DFT results

formula, symmetry, system, experiment, theory, remark, result
monoclinic KPrMo2O8 (112) surface, C2/c, -, -, r²SCAN, perhaps lowered by a distortion, surface energy 0.59 J/m²
triclinic Lu8Ge3VO20, P1, -, -, r²SCAN, -, bulk modulus 82 GPa
anatase-type ZrO2, -, -, ZrO2 (P21/c): volume = 11.72 Å³/atom (diffraction), r²SCAN, -, volume 14.4 Å³ per atom
Y8CN3, R-3m, (01-15) surface, -, r²SCAN, -, surface energy 1.11 J/m²
hexagonal Gd3Ir2In4 (10-10) surface, P-6, -, -, RPBE, -, adsorption energy of H by RPBE -0.51 eV; adsorption energy of CH3 by RPBE 0.70 eV; adsorption energy of H less that of CH3 by RPBE -1.22 eV
tetragonal Cu3Ag, P4/nmm, -, -, r²SCAN, -, formation energy 0.06 eV per atom
monoclinic Sr4PI5, C2/m, -, -, HSE, -, calculated band gap 2.76 eV
CdSnF6, R-3, -, -, DD-RSH-CAM, -, calculated band gap by DD-RSH-CAM 10.22 eV